First-principles data

We ran r2SCAN+rVV10 on palladium selenite (PdSeO<sub>3</sub>) [No. 11] and found that its cell volume per atom is 15 A^3/atom. Experimentally, it has a volume of 15.14 Å³/atom (193 K, diffraction).
When ZnGePAs [R3m] (at 2 GPa) is calculated with PBEsol, the cell volume per atom is 21 A^3/atom.
We ran LDA on calcium cadmium zinc oxide (CaCdZnO<sub>3</sub>) [No. 11] and found that its cell volume per atom is 12 A^3/atom.
We ran PBEsol+D3(BJ) on AgCsSeF<sub>6</sub> [No. 149] and found that its cell volume per atom is 20 A^3/atom.
When the Ca-Mg-Ag compound Ca<sub>3</sub>MgAg<sub>2</sub> [No. 123] is calculated with PET-MAD-S 1.6 (machine-learned potential), the cell volume per atom is 27 A^3/atom.
We ran PET-OMat-S (machine-learned potential) on Y2TiRh3 [P4/mmm] and found that its cell volume per atom is 18 A^3/atom.
When the W-Ti-Al compound WTiAl<sub>10</sub> [No. 149] is calculated with r2SCAN+rVV10, the cell volume per atom is 15 A^3/atom.
We ran vdW-DF2 on ordered Hg<sub>0.25</sub>Mg<sub>0.75</sub>S<sub>0.25</sub>Te<sub>0.75</sub> [No. 38] and found that its cell volume per atom is 34 A^3/atom.